formula & symmetry & system & theory & remark & result & measured \\
\hline
Mg$_2$CaAs$_2$ & P$\bar{3}$m1 & - & DFT-PBEsol & - & C13 27.34 GPa; C33 88.01 GPa; C44 42.13 GPa; Voigt-Reuss-Hill Poisson ratio ν$_{VRH}$ 0.212; polycrystalline P-wave velocity 5.490 km/s; polycrystalline transverse sound velocity 3.319 km/s & - \\
NbTa$_3$HfC$_5$ & I4mm & (100)-plane biaxial strain: +1.5% & DFT-PBEsol & - & cell volume per atom 11.4 Å³ per atom & - \\
CrKSe$_2$ & R3m & - & DFT-PBE & - & cell volume per atom 24.2 Å³ per atom & - \\
Al2SeS & R3m & - & PBE+D3(BJ) & - & reciprocal of the direction-averaged inverse hole effective mass 0.514 m₀; Voigt–Reuss–Hill shear modulus 20.01 GPa; Hill Young's modulus E$_H$ 49.76 GPa; C11 103.1 GPa; C12 26.89 GPa & - \\
hexagonal close-packed Ti & - & - & revPBE & - & D(E) averaged from about 0.2 eV below to about 0.2 eV above E$_F$ 1.038 states/eV per atom; mean carrier speed at the Fermi energy 2.806 10⁵ m/s & - \\
BPS4 & I222 & +1.2% biaxial strain in the (001) plane & PBEsol+D3 & - & softest optical mode frequency at q = 0 (negative if unstable) 93.59 cm⁻¹ & - \\
zinc-blende ZnS & F-43m & - & AM05+SOC & - & calculated lowest direct bandgap 2.188 eV & band gap = 3.54 eV (zincblende, 300 K, direct) \\
vacancy-ordered double perovskite SnRb$_2$Br$_6$ & Fm$\bar{3}$m & +3% biaxial strain in (110), no Poisson relaxation & DFT-r2SCAN & - & E$_{strained}$ − E$_{unstrained}$ 4.921 meV atom⁻¹; mean biaxial stress (tension positive) 0.793 GPa & - \\
SnZnO$_2$ & P4mm & - & vdW-DF-cx & - & reciprocal of the direction-averaged inverse hole effective mass 1.107 m₀ & - \\
PrRu3B2 & P6/mmm & - & DFT-PBEsol & - & D(E) averaged from about 0.2 eV below to about 0.2 eV above E$_F$ 1.156 states/eV per atom; spin polarization ratio near the Fermi energy 48.90 %; largest on-site spin moment 1.609 μB & - \\
ZnPbSSe & P6$_3$mc & - & rev-vdW-DF2 & - & reciprocal of the direction-averaged inverse hole effective mass 0.511 m₀ & - \\
RhRu & Cmmm & - & DFT-PBEsol & - & cell volume per atom 13.8 Å³ per atom & - \\
ordered Ga$_{0.5}$In$_{0.5}$N & P4/nmm & - & DFT-r2SCAN & - & calculated electronic band gap 1.18 eV & Ga0.5In0.5N (alloy, wurtzite, P63mc): band gap = 1.75 eV (film, 295 K, optical absorption) \\
Zr$_2$AgInO$_6$ & I$\bar{4}$2m & lattice fixed to that of InAgTi$_2$O$_6$ & LDA+U & - & calculated lowest direct bandgap 1.664 eV & - \\
ordered CdSe$_{0.5}$Te$_{0.5}$ & P$\bar{4}$m2 & -2.4% biaxial strain in (001), no Poisson relaxation & bond-order (force field) & - & softest optical mode frequency at q = 0 (negative if unstable) 80.97 cm⁻¹ & - \\
CuAu-ordered GaP$_{0.5}$As$_{0.5}$ & - & +1% biaxial strain in (001), no Poisson relaxation & PET-OMAD-S (machine-learned potential) & - & E$_{strained}$ − E$_{unstrained}$ 2.131 meV atom⁻¹; mean biaxial stress (tension positive) 1.562 GPa & - \\
defect chalcopyrite Ga$_2$CdS$_4$ & I$\bar{4}$ & - & DFT-PBE & doubtful & reciprocal of the direction-averaged inverse hole effective mass 0.520 m₀ & hole mass = 0.59 m_e (single crystal, 10 K, analysis of measured exciton spectra) \\
Co$_3$NiRu & I4mm & - & DFT-PBEsol & - & D(E) averaged from about 0.2 eV below to about 0.2 eV above E$_F$ 1.598 states/eV per atom; spin polarization ratio near the Fermi energy -25.66 %; largest on-site spin moment 1.783 μB & - \\
Ni$_2$Sr$_3$O$_5$ & Immm & +2.4% biaxial strain in (100), no Poisson relaxation & rigid-ion Morse (force field) & doubtful: it relaxed to a cell whose proportions differ from the given one's by over 8% & E$_{strained}$ − E$_{unstrained}$ 14.69 meV atom⁻¹; mean biaxial stress (tension positive) 6.282 GPa & - \\
cubic BP & - & - & PET-OMAD-S (machine-learned potential) & - & Voigt–Reuss–Hill shear modulus 133.5 GPa; Hill Young's modulus E$_H$ 313.1 GPa; C11 299.9 GPa; C12 89.21 GPa; C44 156.4 GPa; Voigt-Reuss-Hill Poisson ratio ν$_{VRH}$ 0.173 & shear modulus = 157 GPa (polycrystal, derived from nanoindentation modulus and X-ray bulk modulus), Young's modulus = 324 GPa, C11 = 315 GPa (cubic, single crystal, 298 K), C12 = 100 GPa (zincblende, 298 K, Brillouin scattering), C44 = 160 GPa (293 K), Poisson's ratio = 0.19 \\
CsLaCl4 & R-3m & at 3 GPa & SevenNet-0 (machine-learned potential) & without LO-TO splitting & highest-frequency Γ mode without LO–TO splitting 238 cm⁻¹ & - \\
Zr$_3$GeO$_8$ & Pmmm & uniaxial strain ε = +3% along [010] & DFT-PBE & - & m$_e$* 0.33 m₀ & - \\
Ta$_2$NbTi$_2$C$_5$ & R3m & -3% strain along [1$\bar{1}$00], no Poisson relaxation & DFT (LDA) & - & D(E) averaged from about 0.2 eV below to about 0.2 eV above E$_F$ 0.285 states/eV per atom; E$_{strained}$ − E$_{unstrained}$ 18.83 meV atom⁻¹; applied uniaxial stress (σ > 0 for tension) -20.19 GPa & - \\
Co & Fm-3m & - & WC & - & cell volume per atom 10.5 Å³ per atom & volume = 11.13 Å³/atom (diffraction) \\
wurtzite GaN & P63mc & at 1.5 GPa & HSEsol & - & calculated electronic band gap 2.83 eV & GaN (P63mc) at ambient pressure: band gap = 3.39 eV (300 K) \\
GaAl2As3 & I-4m2 & +2% uniaxial strain along [001] & PBEsol+D3(BJ) & - & softest optical mode frequency at q = 0 (negative if unstable) 74.89 cm⁻¹ & - \\
Ti$_2$PbSrO$_6$ & Fm$\bar{3}$m & - & SevenNet-l3i5 (machine-learned potential) & - & enthalpy of formation -2.72 eV per atom & - \\
weberite-type TaY$_3$O$_7$ & C222$_1$ & - & DFT-PBE & - & m$_e$* 1.14 m₀ & - \\
RuSrO$_3$ & I4/mcm & uniaxial strain ε = +1.5% along [100] & DFT-PBEsol & - & magnetization M 0.32 μ_B/atom & unstrained RuSrO3 (orthorhombic): saturation moment per atom = 0.28 μB (low temperature) \\
ordered HfSn$_{0.5}$Si$_{0.5}$O$_4$ & Imm2 & - & MACE-MPA-0 (machine-learned potential) & - & Voigt–Reuss–Hill shear modulus 105.7 GPa; Hill Young's modulus E$_H$ 270.2 GPa; highest Γ-point phonon frequency of the simulation cell 800.6 cm⁻¹; ΔE relative to the Cmm2 configuration -5.776 meV atom⁻¹; Voigt-Reuss-Hill Poisson ratio ν$_{VRH}$ 0.278; polycrystalline P-wave velocity 6.701 km/s & - \\
Ge$_2$Si$_3$C$_3$Sn$_2$ & R3m & (0001)-plane biaxial strain: +1% & DFT (LDA) & - & E$_{strained}$ − E$_{unstrained}$ 2.539 meV atom⁻¹; mean biaxial stress (tension positive) 2.486 GPa & - \\
Ba2AlNbO6 & Fm-3m & - & DFT-PBEsol & - & Voigt–Reuss–Hill shear modulus 104.4 GPa; Hill Young's modulus E$_H$ 260.9 GPa; Voigt-Reuss-Hill Poisson ratio ν$_{VRH}$ 0.250; polycrystalline P-wave velocity 6.925 km/s; polycrystalline transverse sound velocity 4.000 km/s & - \\